{"compound": "RhCd", "space_group": "P213", "method": "r²SCAN", "density of states within about 0.2 eV of the Fermi level [states/eV per atom]": 0.900}
{"compound": "LuScIn4S8", "space_group": "C2/m", "method": "r²SCAN+SOC", "formation energy [eV/atom]": -1.22}
{"compound": "In5NP2As2", "space_group": "R3m", "method": "GAM", "volume [Å³/atom]": 26.1}
{"compound": "AlSiO3", "space_group": "P-31m", "method": "HISS", "electron effective mass [m_e]": 2.49}
{"compound": "BaCdIn3", "space_group": "I-4m2", "system": "-1% uniaxial strain along [100]", "method": "PET-MAD-S 1.6 (machine-learned potential)", "volume [Å³/atom]": 29.2}
{"compound": "BaMgAg2Te2F2", "space_group": "P4mm", "method": "GGA-PBEsol", "remark": "doubtful: the gap is so narrow that the bands may be inverted", "electron effective mass [m_e]": 0.06}
{"compound": "V5Al", "space_group": "P4/mmm", "method": "r²SCAN", "density [g/cm³]": 5.733, "mean distance to the nearest neighbour [Å]": 2.563, "lattice constant a [Å]": 3.061, "lattice constant c [Å]": 8.707, "mean distance from the V site to its first shell of neighbours [Å]": 2.706}
{"compound": "Co2Sn3Pb", "space_group": "Fmm2", "system": "at 6 GPa", "method": "PET-OMat-S (machine-learned potential)", "lowest optical phonon at the zone centre (negative if imaginary) [cm⁻¹]": 99.36}
{"compound": "NbW", "space_group": "Pm-3m", "method": "PET-OMat-S (machine-learned potential)", "formation energy [eV/atom]": -0.01}
{"compound": "SrIn5", "space_group": "F-43m", "method": "HSE", "remark": "doubtful", "density of states within about 0.2 eV of the Fermi level [states/eV per atom]": 0.554}
{"compound": "Hf5Se", "space_group": "C2/m", "method": "HSE", "formation energy [eV/atom]": -0.18}
{"compound": "ordered InSe2.5S0.5", "space_group": "P1", "method": "r²SCAN+D3(BJ)", "volume [Å³/atom]": 28.0}
{"compound": "beta-Ta2H", "space_group": "C222", "method": "RPA@r²SCAN", "formation energy [eV/atom]": -0.14, "experimental value": "Ta2H (phase not stated): formation enthalpy = -32.6 kJ/mol (single crystal, 298 K)"}
{"compound": "PbB2SnO6", "space_group": "R-3", "method": "HSE", "elastic Debye temperature [K]": 418.6}
{"compound": "R-diniobium pentoxide", "system": "[001] axis strained uniaxially by -2%", "method": "r²SCAN", "volume [Å³/atom]": 13.8, "experimental value": "unstrained Nb2O5 (C2/m): volume = 14.64 Å³/atom (diffraction)"}
{"compound": "PtNiGe2Si2", "space_group": "R-3m", "method": "HSE", "remark": "without LO-TO splitting", "highest zone-center phonon [cm-1]": 306}
{"compound": "ε-Cu3Sn", "space_group": "Pmmn", "method": "vdW-DF2", "remark": "doubtful: it relaxed to a cell whose proportions differ from the given one's by over 8%", "density of states within about 0.2 eV of the Fermi level [states/eV per atom]": 0.315}
{"compound": "YAlSbAsO8", "space_group": "I-4m2", "system": "fixed YScSbAsO8 cell", "method": "HSE06+BSE", "binding energy of the lowest direct exciton [eV]": 0.588}
{"compound": "Ga5Al2NAs6", "space_group": "R3m", "method": "GFN1-xTB (tight binding)", "volume [Å³/atom]": 21.7}
{"compound": "CaPdAlSi2", "space_group": "I-4m2", "system": "(100) biaxial strain, ε_∥ = +3.6%, ε_⊥ = 0", "method": "MS0", "density of states within about 0.2 eV of the Fermi level [states/eV per atom]": 0.217, "energy relative to the unstrained cell [meV/atom]": 33.58, "mean in-plane stress, positive in tension [GPa]": 7.765}
{"compound": "RbYS2", "space_group": "R-3m", "system": "P = 1 GPa", "method": "DFT-LDA", "calculated smallest direct gap [eV]": 2.696}
{"compound": "La2AgC", "space_group": "R-3m", "method": "GGA-PBEsol", "remark": "without LO-TO splitting", "highest zone-center phonon [cm-1]": 332}
{"compound": "TlAu2Sb", "space_group": "R-3m", "method": "PET-OMAD-S (machine-learned potential)", "volume [Å³/atom]": 23.3}
{"compound": "t-elemental selenium", "system": "[1-100] axis strained uniaxially by +1.5%", "method": "rVV10", "remark": "doubtful: it relaxed to a cell whose proportions differ from the given one's by over 8%", "energy relative to the unstrained cell [meV/atom]": 0.347, "uniaxial stress, positive in tension [GPa]": 0.274}